Computed values

Compound	Symmetry	Functional	Result	expt.
thallium cadmium telluride Tl₂Cd₂Te₃	Imm2, #44	r²SCAN+rVV10	formation energy -0.4 eV atom⁻¹	-
LiYSn	F-43m	DFT (r2SCAN)	formation energy -0.6 eV atom⁻¹	-
Co2NbGa	Fm-3m	r²SCAN+rVV10	volume 13 Å3/atom	volume = 13.17 Å³/atom (diffraction)
strontium azide (Sr(N₃)₂)	Fddd, #70	DFT (r2SCAN)	volumetric mass density 2.73 g/cm3; decomposition energy (negative if stable) 37 meV/atom; E_coh 4.59 eV atom⁻¹	density = 2.73 g/cm³